Computed values

beryllium silicon nitride [Pca2<sub>1</sub>, no. 29]; r2SCAN; volume 8.3 Å³/atom; vs measured: BeSiN2 (Pna21): volume 8.36 Å³/atom (diffraction)